Compound, Functional, V/N [Å3/atom], lab value
trigonal Se, r2SCAN+D3(BJ), 27.0, volume 27.10 Å³/atom (diffraction)